BEEF-vdW gives Al₃Cu₂Rh (P3̄m1) a V/N of 13.5 Å³ per atom.
MACE-MPA-0+D3(BJ) (machine-learned potential) gives C₄O₂S₄ (P2₁/c) a V/N of 17.4 Å³ per atom. In the lab, C4O2S4 (P21/c) shows a volume of 17.27 Å³/atom (293 K, diffraction).
r2SCAN predicts that AgK₂S₆Yb₃ (C2/m) (remark: doubtful) has a V/N of 23.7 Å³ per atom.
r2SCAN gives NbMo7 (P4/mmm) (at 10 GPa) a V/N of 15.4 Å³ per atom.
r2SCAN gives V3Al2C2N3 (R3m) (-3% biaxial strain in the (10-10) plane) a V/N of 8.3 Å³ per atom.
r2SCAN predicts that GaSbO4 (P2/c) has a V/N of 10.6 Å³ per atom.
HISS+SOC gives Ga₂N₈Sc₃Y₃ (R3m) a V/N of 11.9 Å³ per atom.
PBEsol gives AsKLa (Imm2) (at a pressure of 6 GPa) a V/N of 26.5 Å³ per atom.
MACE-MPA-0 (machine-learned potential) gives Bi₃Ca₈O₂Sb (Amm2) a V/N of 27.1 Å³ per atom.
r2SCAN gives Co₂NZr₈ (C2/m) (uniaxially strained by +2.4% along [010]) a V/N of 19.1 Å³ per atom.
SevenNet-0 (machine-learned potential) predicts that VW8 (I4/mmm) has a V/N of 16.0 Å³ per atom.
HSE06 gives perovskite rubidium calcium hydride a V/N of 18.6 Å³ per atom. Measurements on it find a volume of 18.80 Å³/atom (diffraction).
r2SCAN+rVV10 predicts that FeNi₆Zr (P4/mmm) has a V/N of 11.7 Å³ per atom.
HSE06 predicts that ordered BaIrAl₃.₅Ga₀.₅ (P2/m) has a V/N of 21.3 Å³ per atom.
r2SCAN+D3(BJ) gives Br₃FH₂Sc₂ (P3m1) a V/N of 16.8 Å³ per atom.
r2SCAN predicts that InPd₄Sc₂Zn (C2/m) (C2/m-ordered) has a V/N of 16.7 Å³ per atom.
revTPSS predicts that Al₃As₄B (R3m) has a V/N of 20.7 Å³ per atom.
SevenNet-l3i5 (machine-learned potential) predicts that AgMgSe₄Zn₂ (Ama2) has a V/N of 25.3 Å³ per atom.
PET-MAD-S 1.6+D3(BJ) (machine-learned potential) predicts that Xe (xenon) (P6₃/mmc) has a V/N of 58.3 Å³ per atom.
r2SCAN gives ordered CdS₀.₆Te₀.₄ (Imm2) a V/N of 29.0 Å³ per atom.
PET-OMAD-S (machine-learned potential) gives Pb₃S₃Sn₂Te₂ (R3m) a V/N of 27.7 Å³ per atom.
PET-MAD-S 1.6 (machine-learned potential) predicts that Cd₂S₂SnTe (I4/mmm) has a V/N of 24.6 Å³ per atom.
PBEsol gives GeMn₂ (P6₃/mmc) (spin polarisation off) a V/N of 11.5 Å³ per atom.
GAM predicts that ordered Cd₀.₂₅Zn₀.₇₅Se₀.₇₅Te₀.₂₅ (Imm2) has a V/N of 28.1 Å³ per atom.
r2SCAN predicts that HgKRbTe (F4̄3m) has a V/N of 37.9 Å³ per atom.
r2SCAN predicts that Ni5Si (P-62m) has a V/N of 10.4 Å³ per atom.
PBEsol predicts that TlVF8 (Amm2) (-1% uniaxial strain along [001]) has a V/N of 13.5 Å³ per atom.
MS1 predicts that Nb3Ru5Co4 (Pmmm) has a V/N of 13.2 Å³ per atom.
PBEsol predicts that half-Heusler NiSbY has a V/N of 20.5 Å³ per atom. Experiment gives it a volume of 20.96 Å³/atom (diffraction).
MACE-MPA-0 (machine-learned potential) gives O₉PbSi₄ (C2) a V/N of 11.5 Å³ per atom.
r2SCAN+D3(BJ) predicts that C₁₁H₇N (P2₁) (biaxial ε_∥ = +0.75%, (001) plane) has a V/N of 9.9 Å³ per atom. Experimentally, unstrained C11H7N (P21) has a volume of 10.20 Å³/atom (100 K, diffraction).
PBEsol gives CCr₄P₃ (C2) (at a pressure of 8 GPa) a V/N of 10.2 Å³ per atom.